Computed values

Formula & Symmetry & System & Theory & Remark & Result & experiment \\
\hline
ilmenite-type magnesium metagermanate & - & - & r2SCANh & - & theoretical widest gap near the Fermi level 5.774 eV; theoretical gap between filled and empty levels 5.774 eV & MgGeO3 (Pbca): optical gap 5.68 eV (polycrystal, 295 K, diffuse reflectance) \\
SnCd$_2$SiP$_4$ & No. 40 & - & r²SCAN & - & formation energy -0.17 eV per atom & - \\
manganese carbide Mn$_{23}$C$_6$ & No. 225 & - & PBEsol+DMFT & - & largest lasting moment of a d shell in the paramagnet 1.084 μB; largest instantaneous moment of a d shell 2.297 μB & - \\
Ir-Ni compound IrNi$_5$ & No. 8 & - & PET-OMat-S (machine-learned potential) & without LO-TO splitting & highest zone-center phonon frequency 279 cm⁻¹ & - \\
gadolinium aluminum silicide GdAl$_2$Si$_2$ & No. 164 & (11$\bar{2}$0) surface, 8.3 Å film & SevenNet-l3i5 (machine-learned potential) & - & surface energy 1.00 J/m² & - \\
Sr-Ca-Ag compound SrCaAg & No. 12 & - & HSE06 & - & density of states within about 0.2 eV of the Fermi level 0.604 states/eV per atom & - \\
nickel platinum sulfide NiPt$_3$S$_4$ & No. 69 & - & PET-OMat-S (machine-learned potential) & - & bulk modulus 121 GPa & - \\
Sb$_6$S$_3$Se$_2$Te$_4$ & No. 8 & 2D slab, 2 layers & r2SCAN+rVV10 & doubtful & electron affinity 4.38 eV & - \\
Ti-Pd-Sn compound Ti$_2$Pd$_2$Sn & No. 166 & (10$\bar{1}$1) surface, 3.7 Å film & r2SCAN+SOC & - & work function 3.80 eV & - \\
hafnium zinc silicide Hf$_2$ZnSi & No. 11 & (100) surface, 9.9 Å film & PBEsol & - & density of states within about 0.2 eV of the Fermi level 0.746 states/eV per atom & - \\
Pt-Au-Al compound PtAuAl$_2$ & No. 14 & - & HSE06 & - & volume 16.3 Å³ per atom & - \\
Zr-Rh compound Zr$_8$Rh & No. 139 & - & PET-OMat-S (machine-learned potential) & - & volume 21.6 Å³ per atom & - \\
Hg$_4$CdSTe$_4$ & No. 44 & - & r²SCAN & - & volume 33.3 Å³ per atom & - \\
Fe4Al3 & - & (001) film, about 10 Å thick ({100} on the underlying cubic axes), with In for the outermost Al & r²SCAN & - & density of states within about 0.2 eV of the Fermi level 0.620 states/eV per atom; spin polarisation near the Fermi level -31.86 %; largest spin moment on one atom 2.705 μB & - \\
Ba-Mg-Bi compound BaMg$_2$Bi$_2$ & No. 139 & (101) surface, 17.6 Å film & r²SCAN & - & electron affinity 3.66 eV & - \\
sodium gallium iodide Na$_4$GaI$_5$ & No. 12 & (010) surface, 9.1 Å film & r²SCAN & - & electron affinity 2.00 eV & - \\